DFT results

Ga2PAs (P3m1) was studied in PBE, where its lowest q = 0 optical phonon frequency ν_opt (minus sign if imaginary) equals 51.67 1/cm. Within GFN1-xTB (tight binding), zinc blende GaAs (F-43m) (+1.5% (001) biaxial strain) is found to have a ΔE vs. the undeformed cell of 2.682 meV atom⁻¹ and an average in-plane stress (σxx + σyy)/2 (tensile > 0) of 1.168 GPa. SnCuPF (P4/mmm) was studied in PBE, where its electronic DOS in a window of about ±0.2 eV centered on the Fermi energy equals 0.153 states/eV per atom, its mean carrier speed at the Fermi energy equals 11.66 10⁵ m/s, its polycrystalline shear modulus in the Voigt-Reuss-Hill approximation equals 35.22 GPa, its VRH-averaged elastic modulus E equals 89.80 GPa, its elastic stiffness coefficient c11 equals 90.75 GPa and its elastic stiffness coefficient c12 equals 30.49 GPa. NbWTa2Se8 (P3m1) (pressure: 6 GPa) was studied in PBE+D3(BJ) (remark: doubtful), where its electronic DOS in a window of about ±0.4 eV centered on the Fermi energy equals 0.520 states/eV per atom. Within PBE, 2H-CuGaO2 (P63/mmc) (+1.6% biaxial strain in the (0001) plane, other dimensions held) is found to have a ΔE vs. the undeformed cell of 4.813 meV atom⁻¹ and an average in-plane stress (σxx + σyy)/2 (tensile > 0) of 4.410 GPa. Within PET-OMat-S (machine-learned potential), GaAl2N3 (Cmcm) is found to have a formation energy of -0.97 eV/atom. Within PET-OMat-S (machine-learned potential), Sc2In3Al2N7 (R3m) (+0.5% axial strain in the [0001] direction) is found to have a V/N of 11.3 Å^3/atom. WMo3Se2Te6 (P3m1) was studied in rev-vdW-DF2, where its lattice parameter along the a axis equals 3.476 Å, its c equals 27.60 Å, its crystallographic density Dx equals 8.021 g/cm^3, its average distance from each atom to its closest neighbor equals 2.673 Å, its minimum first-shell distance around Mo equals 2.569 Å and its distance from molybdenum to the furthest atom in its first coordination sphere equals 2.731 Å. Within PBE+U, TiVO4 (I-4m2) (-0.5% axial strain in the [001] direction) is found to have a net magnetization of 0.17 μB/atom. Within SCAN, SnO2 (Imma) is found to have a calculated Eg of 2.33 eV. Experiment gives SnO2 (P42/mnm) a band gap of 3.5 eV (approximate). MgZnO2 (P4/mmm) (+2% axial strain in the [100] direction) was studied in TPSS, where its calculated Eg equals 1.94 eV. In experiments on MgZnO2 (alloy, P63mc), the band gap is 4.5 eV (film). L10 FePd (pressure: 7.5 GPa) was studied in PET-OMat-S (machine-learned potential), where its lowest q = 0 optical phonon frequency ν_opt (minus sign if imaginary) equals 207.8 1/cm. TaSi5C6 (P3m1) (-1.6% (11-20) biaxial strain) was studied in r²SCAN, where its lattice parameter along the a axis equals 3.087 Å, its c equals 15.39 Å, its crystallographic density Dx equals 5.085 g/cm^3, its average distance from each atom to its closest neighbor equals 1.886 Å, its minimum first-shell distance around Si equals 1.859 Å and its distance from silicon to the furthest atom in its first coordination sphere equals 1.895 Å. Mg4GaSb (R-3m) was studied in PET-MAD-S 1.6 (machine-learned potential), where its bulk elastic modulus equals 46 GPa. HfZrTi2Si4 (Pmmm) was studied in WC, where its formation energy equals -0.56 eV/atom. Within r²SCAN+rVV10, ScGaSe2Te (R3m) is found to have an effective mass of electrons of 0.35 m₀. La5AlO9 (P3m1) was studied in SevenNet-l3i5 (machine-learned potential), where its formation energy equals -3.15 eV/atom. Within PBE, Ge3Si3N8 (R3) (-0.5% uniaxial strain along [0001]) is found to have a lattice parameter along the a axis of 9.449 Å, a c of 5.766 Å, a crystallographic density Dx of 4.628 g/cm^3, an average distance from each atom to its closest neighbor of 1.773 Å, a minimum first-shell distance around Si of 1.739 Å and a distance from silicon to the furthest atom in its first coordination sphere of 1.800 Å. AlSc2N3 (Immm) (-0.5% axial strain in the [001] direction) was studied in PBE, where its distance from scandium to the furthest atom in its first coordination sphere equals 2.251 Å and its mean strain normal to the load axis equals 0.102 %. Within PBEsol, NbBi2O6 (Pbca) is found to have a V/N of 13.5 Å^3/atom. Experiment gives it a volume of 13.63 Å³/atom (295 K, diffraction). Within PBE, BaHfSb2 (I4/mmm) is found to have a V/N of 33.0 Å^3/atom. Within PBE, Mg2Zn4SSe5 (P3m1) (+1.6% (0001) biaxial strain) is found to have a lattice strain perpendicular to the (0001) planes of -1.005 %. TiZr2O6 (Immm) (pressure: 10 GPa) was studied in PET-OMat-S+D3(BJ) (machine-learned potential), where its V/N equals 10.0 Å^3/atom. Within r²SCAN+rVV10, Ca2BiNbO6 (Pmm2) is found to have a calculated Eg of 1.69 eV. CaTiO3 (R3m) was studied in r²SCAN, where its formation energy equals -3.39 eV/atom. Experiment gives CaTiO3 (perovskite, Pnma) a formation enthalpy of -1660.8 kJ/mol (298 K). Within WC, TaNbAl6 (Cmmm) (-2.25% biaxial strain in the (010) plane) is found to have a calculated Eg of 0.00 eV. rock salt SiC (Fm-3m) was studied in PBE, where its formation energy equals 0.51 eV/atom. Experiment gives SiC (cubic, F-43m) a formation enthalpy of -66.9 kJ/mol, or -0.347 eV/atom (298 K). Within SevenNet-l3i5 (machine-learned potential), Pb2HfTiO6 (Pmm2) is found to have a formation energy of -2.44 eV/atom. HfZr3O8 (Pmmm) (pressure: 6 GPa) was studied in r²SCAN, where its effective mass of electrons equals 0.87 m₀. Within PBE+U, Cs4MgCo3F12 (Im-3m) is found to have a net magnetization of 0.45 μB/atom. TaNbC2 (C2/m) (ordered, space group R-3m) was studied in PBEsol, where its electronic DOS in a window of about ±0.4 eV centered on the Fermi energy equals 0.326 states/eV per atom and its energy relative to the Cm ordering equals -1.315 meV atom⁻¹. Within PBE, PbSi3C2Ge2 (Cmm2) is found to have a V/N of 17.4 Å^3/atom.